Simulation summary

bond-order (force field) gives hexagonal zinc telluride (P6_3mc) (under uniaxial strain of -3% in the [0001] direction) (remark: without LO-TO splitting) a highest Γ-point phonon frequency of 245 cm^-1. Measurements on unstrained ZnTe (zinc blende, F-43m) find a highest zone-centre phonon of 177 cm⁻¹ (single crystal, 300 K, off-resonance Raman). PBE+rVV10L predicts that hexagonal Mn2SbCl (P-6m2) has a magnetic moment of 0.0 μ_B/atom. WC predicts that tetragonal ordered Hf0.75Ti0.25O2 (P-4m2) (remark: doubtful: it includes the strain energy of another functional's geometry) has a formation enthalpy of -3.5 eV per atom. r²SCAN gives alpha-germanium (remark: without LO-TO splitting) a highest Γ-point phonon frequency of 298 cm^-1. When Ge (Fd-3m) is measured, the highest zone-centre phonon is 300 cm⁻¹ (at room temperature, by Raman spectroscopy, on intrinsic Ge). PBE gives orthorhombic HfTa2Mn2Ga6 (Pmmn) a volume per atom of 16 Å^3/atom. PBE predicts that tetragonal Li2TaNbO6 (P4/m) (pressure: 10 GPa) has a volume per atom of 11 Å^3/atom. PBEsol gives tetragonal Cs2HgGeBr6 (P4/mmm) (remark: doubtful) a DOS near EF (about ±0.4 eV) of 0.068 states/eV per atom. WC predicts that FePb2TaO6 (Fm-3m) (remark: not the ground state) has a maximum site-projected spin moment of 4.023 μ_B. In experiments on FePb2TaO6 (alloy, R3m), the ordered moment is 3.08 μB (for Fe, 10 K, neutron powder diffraction). PBE gives NaCa2Sb3O10 (P4/mmm) a crystal density of 4.535 g cm⁻³, an average distance from each atom to its closest neighbor of 2.087 Å, a lattice parameter a of 3.907 Å, a cell length c of 15.08 Å and an average Sb-site bond length (first coordination sphere) of 1.984 Å. PBEsol predicts that orthorhombic Cu4Mn4PAs3 (Amm2) ((001)-plane biaxial strain: -1%) (remark: not the ground state; doubtful) has a lattice parameter a of 3.454 Å, a b of 6.992 Å, a smallest first-neighbour distance of arsenic of 2.334 Å, a distance from As to its farthest first-shell neighbor of 2.638 Å and an out-of-plane strain ε⊥ for the (001) orientation of 0.607 %. PBE predicts that fcc platinum has a volume per atom of 16 Å^3/atom. Measurements on it find a volume of 15.09 Å³/atom (diffraction). PBEsol predicts that CsKNiF6 (F-43m) has a minimum optical phonon frequency ω_min at the Γ point (imaginary modes negative) of 58.14 cm^-1.